Formula; Space group; Case; Theory; Computed least direct gap [eV]; expt.
MgIn2S4; Imma; -; HSE06+D3; 2.22; -
enargite-type Cu3PS4; -; -; B3LYP; 2.60; -
Cs2Cd3Te4; Ibam; -; r2SCAN, corrected for spin-orbit coupling; 1.95; band gap = 2.45 eV (direct)
rhombohedral BiFeO3; R3c; -; r2SCAN+U; 2.69; -
Eu2ZnGe2OS6; P-42_1m; -; HSEsol; 1.90; band gap = 2.35 eV (powder, diffuse reflectance)
Bi4O3(BO3)2; P2_1/c; -; DFT (PBE); 2.87; band gap = 3.02 eV
TlGaTe2; I4/mcm; -; r2SCANh; 1.27; -
wolframite-type MgWO4; P2/c; -; r2SCAN, corrected for spin-orbit coupling; 3.87; band gap = 4.95 eV (77 K, excitation threshold of thermally stimulated luminescence)
KDP-type NH6AsO4; -; -; PBE0; 7.19; -
cubic Sc2O3; Ia-3; geometry: r2SCAN; HSE06 with spin-orbit coupling; 5.68; band gap = 5.7 eV
body-centered orthorhombic BeH2; -; -; vdW-DF2; 6.48; -
rocksalt CaSe; Fm-3m; -; HSEsol; 3.92; smallest direct gap = 4.9 eV (NaCl type, single crystal, 2 K, direct gap at X point)
Tl6SI4; P4/mnc; structure relaxed with r2SCAN+rVV10; CAM-B3LYP; 4.41; band gap = 2.04 eV (direct)
B1 BaTe; -; structure relaxed with r2SCAN+rVV10; PBE0; 3.37; -
GaP; -; geometry: r2SCAN; DD-r2SCANH with spin-orbit coupling; 2.91; smallest direct gap = 2.8 eV
monoclinic TlGaSe2; -; structure relaxed with r2SCAN+rVV10; CAM-B3LYP; 4.33; -